First-principles data

DFT (PBE) run on HfZrPdP in P21/m, #11 finished: volume = 18.1 Å³/atom
DFT (PBEsol) run on BeCd3Zn3Se7 in R3m, #160 finished: volume = 23.9 Å³/atom
GFN1-xTB (tight binding) run on GeBi4Te7 in P-3m1, #164, under uniaxial strain of +1.2% in the [11-20] direction finished: volume = 28.9 Å³/atom
r²SCAN+rVV10 run on ZnSe in P4/nmm, #129 finished: volume = 22.4 Å³/atom [lab value: ZnSe (F-43m): volume = 22.55 Å³/atom (diffraction)]
PET-OMat-S (machine-learned potential) run on Ta2Cu in P4/mmm finished: volume = 18.1 Å³/atom
rVV10 run on Sn4SiC3 in Pmm2, #25 finished: volume = 19.5 Å³/atom
DFT (PBE) run on LaPt5 in P6/mmm, #191 finished: volume = 19.1 Å³/atom [lab value: volume = 18.42 Å³/atom (diffraction)]
DFT (PBE) run on Cs2SnI6 in Fm-3m, #225, under uniaxial strain of +2% in the [001] direction finished: volume = 48.8 Å³/atom [lab value: unstrained Cs2SnI6 (Fm-3m): volume = 43.67 Å³/atom (293 K, diffraction)]
GFN1-xTB (tight binding) run on ordered Ge0.25Si0.75 in Pm, #6 finished: volume = 22.5 Å³/atom
DFT (PBE) run on CaPbRu2O6 in P4/mmm, #123 finished: volume = 12.4 Å³/atom
PBE+U run on Mn2CoNb2O8 in C2/c, #15 finished: volume = 12.0 Å³/atom
MACE-MPA-0 (machine-learned potential) run on Au2BiGaO4 in P-3m1, #164 finished: volume = 15.5 Å³/atom
PET-OMat-S (machine-learned potential) run on ordered In0.5Ga1.5O3 in Cm, #8, under biaxial strain of -0.5% in the (010) plane finished: volume = 12.2 Å³/atom
WC run on KRbBi2F8 in P2/m, #10 finished: volume = 17.4 Å³/atom
GFN1-xTB (tight binding) run on ordered Sn0.2Si0.8C in P3m1, #156, under uniaxial strain of +3% in the [11-20] direction finished: volume = 11.9 Å³/atom
DFT (PBEsol) run on TiMoN2 in P-6m2, -0.8% biaxial strain in the (0001) plane finished: volume = 9.5 Å³/atom